Simulation summary

When ordered In0.5Al0.5PS4 in P222 is calculated with r²SCAN+rVV10, the gap slope with pressure is 45.9 meV/GPa, the computed gap slope with log volume is -0.44 eV, the computed least direct gap slope with log volume is -0.51 eV and the hydrostatic bulk modulus is 9.7 GPa.
When La2MnFeO6 (lanthanum manganese iron oxide) in P-1 is calculated with r²SCAN+U, the volume is 11.9 Å³ per atom.
When cesium tetrabromozincate in Pnma is calculated with r²SCAN+rVV10, the bulk over shear modulus is 2.13, the longitudinal sound speed is 2.38 km/s, the transverse sound speed is 1.28 km/s, the mean sound speed is 1.43 km/s, the Debye temperature is 128 K and the minimum lattice thermal conductivity is 0.25 W/(m K).
We ran r²SCAN with spin–orbit coupling on W2CrFe3 intermetallic in R-3m and found that its magnetic anisotropy constant is -8.80 MJ/m³ and its magnetic anisotropy energy is -1.4 meV per magnetic atom.
When KPb intermetallic in I4_1/acd is calculated with r2SCAN meta-GGA, the distance to the next valence band is 0.25 eV.
When Ra2Cu(PO4)2 in C2/m is calculated with r²SCAN+U, the field gradient Vzz (Ra) is -11.7 ×10²¹ V/m², the field gradient's asymmetry (Ra) is 0.52, the field gradient Vzz (Cu) is -8.77 ×10²¹ V/m², the field gradient's asymmetry (Cu) is 0.03, the quadrupole coupling size (Cu) is 46.7 MHz and the highest NQR line (Cu) is 23.3 MHz.
We ran r²SCAN+U on HgFePuO6 (mercury iron plutonium oxide) in P-31c and found that its mean electron mass is 2.00 electron masses.
We ran r2SCAN meta-GGA on Cu3SbSe4 in P-43m (remark: metallic, and in good metals electrons carry most of the heat) and found that its bulk over shear modulus is 3.07, its longitudinal sound speed is 4.04 km/s, its transverse sound speed is 1.93 km/s, its mean sound speed is 2.17 km/s, its Debye temperature is 228 K and its minimum lattice thermal conductivity is 0.55 W/(m K). As measured, Cu3SbSe4 (I-42m) has a longitudinal speed of sound of 3.98 km/s (at room temperature, on a polycrystal of 96.6% density), a transverse speed of sound of 2.01 km/s (at room temperature, on a polycrystal of 96.6% density), a mean speed of sound of 2.256 km/s (polycrystal, 96.6% dense, 295 K, from measured longitudinal and transverse sound velocities) and a Debye temperature of 238 K (polycrystal, 96.6% dense, from elastic constants, from sound velocities measured at room temperature).
When ordered Mg0.5Zn0.5O in I-42d is calculated with r2SCAN meta-GGA, the field gradient Vzz (Mg) is -0.087 ×10²¹ V/m², the field gradient's asymmetry (Mg) is 0.00, the quadrupole coupling size (Mg) is 0.420 MHz, the highest NQR line (Mg) is 0.126 MHz, the field gradient Vzz (Zn) is -0.09 ×10²¹ V/m² and the field gradient's asymmetry (Zn) is 0.00.
When Hf6GaAs2 (hafnium gallium arsenide) in P-62m is calculated with r2SCAN meta-GGA, the permittivity at 633 nm (ε1) is 0.23 and the permittivity at 633 nm (ε2) is 33.
We ran r2SCAN meta-GGA on Pt3ZnB (platinum zinc boride) in C2/m and found that its states at the Fermi level per eV per atom of its element (Pt 5d) is 0.25, its states at the Fermi level per eV per atom of its element (Zn 3d) is 0.013 and its states at the Fermi level per eV per atom of its element (B 2p) is 0.18.
When CrO8STi in P1 is calculated with r2SCAN meta-GGA, the mean electron mass is 3.30 electron masses.
When Au2GeS3 in Cmc2_1 is calculated with r²SCAN+rVV10, the hole density of states mass is 0.69 m_e, the effective density of valence states at 300 K is 1.4e+19 per cm³ and the distance to the next valence band is 0.70 eV.
We ran r2SCAN meta-GGA on Ca3LaIr2 intermetallic in C2/m and found that its mean Bader basin volume (Ca) is 18.2 Å³, its mean Bader basin volume (La) is 23.9 Å³ and its mean Bader basin volume (Ir) is 40.1 Å³.
We ran r²SCAN+rVV10 on C10H16CdN6NiO2 in C2/c and found that its elastic constant (C46) is 2.0 GPa.
We ran r²SCAN+rVV10 on IrVSe4 (iridium vanadium selenide) in Cm and found that its mean Bader charge (Ir) is 0.13 e, its mean Bader charge (V) is 1.42 e and its mean Bader charge (Se) is -0.39 e.